Formula, Symmetry, Case, Theory, Calculated energy band gap [eV], observed
RhYMg(10-10) surface, P-62m, 18.8-Å-thick slab, HSE06 hybrid DFT, 0.00, -
Ni2HfMg, P4/mmm, -, r2SCAN meta-GGA, 0.00, -
Sc3Y5C2N2S4, Cm, -, HISS, 0.00, -
Zn4AgNi, C2/m, -, PBEsol+DMFT, 0.00, -
MoTiSi4, C2/m, -, HSE06 hybrid DFT, 0.00, -
Pt2Fe3, -, "(001)-cut slab, roughly 9 Å in thickness, a {100} face of the cubic parent, outermost iron substituted with ruthenium", MVS, 0.00, -
Nb2BAs(11-20) surface, P6_3/mmc, 8.4-Å-thick slab, r2SCAN meta-GGA, 0.00, -
Zr4NbPd3, P4/mmm, "(110) surface, 4.8 Å film", HSEsol, 0.00, -
PdV8, I4/mmm, -, rSCAN, 0.00, -
Ga3ZnSr, Fmm2, -, GGA-PBEsol, 0.00, -
Mo5CrZrP4, Amm2, -, r2SCAN meta-GGA, 0.00, -
Nb6WPd, I4/mmm, -, r2SCAN+rVV10, 0.00, -
Sn2Rh(101) surface, I4/mcm, 10.6-Å-thick slab, rev-vdW-DF2, 0.00, "bulk Sn2Rh (C16, I4/mcm): band gap 0 eV (a metal, no gap)"
Ni5Cr(10-10) surface, P-62m, 14.7-Å-thick slab, r2SCAN meta-GGA, 0.00, -
SnAgBaNaSe4(100) surface, I-4, 14.8-Å-thick slab, GGA-PBEsol, 1.08, -
CuFeZr3(100) surface, C2/m, 11.8-Å-thick slab, r2SCAN meta-GGA, 0.00, -
Sc6O3N2, C2/m, -, LDA (VWN), 0.00, -
MoTiNb2C4(100) surface, I-4m2, 11.0-Å-thick slab, SOGGA, 0.00, -
Ni3PdGeSi(11-20) surface, P3m1, 5.9-Å-thick slab, HSE06 hybrid DFT, 0.00, -
InNiMg(100) surface, Pnma, 4.3-Å-thick slab, GGA-PBEsol, 0.00, -
Cu4PdPt5(110) surface, P4/mmm, 7.7-Å-thick slab, HSE06 hybrid DFT, 0.00, -
PbMgSe2(100) surface, C2/m, 4.0-Å-thick slab, r2SCAN meta-GGA, 2.54, -
chalcopyrite silver aluminium diselenide, I-42d, -, EV93, 1.80, "band gap 2.7 eV (powder, diffuse reflectance)"
NiAs-type niobium(II) sulfide(10-10) surface, -, 11.3-Å-thick slab, DFT-LDA, 0.00, -